With HSEsol, we obtain for cubic Tl3NbSe4 (space group I-43m, No. 217) (remark: without LO-TO splitting) a maximum zone-center phonon frequency (no LO-TO splitting) of 324 cm^-1. With r2SCAN, we obtain for rhombohedral IGZO (ZnInGaO4) (space group R3m, No. 160) (remark: without LO-TO splitting) a maximum zone-center phonon frequency (no LO-TO splitting) of 644 cm^-1. With r2SCAN0, we obtain for ZnAl2O4 (space group R-3) (remark: without LO-TO splitting) a maximum zone-center phonon frequency (no LO-TO splitting) of 899 cm^-1. In the lab, ZnAl2O4 (Fd-3m) shows a highest zone-centre phonon of 758 cm⁻¹ (single crystal, Raman). Calculations on cubic pyrochlore cadmium niobate with HSE06 (remark: without LO-TO splitting) yield a maximum zone-center phonon frequency (no LO-TO splitting) of 906 cm^-1.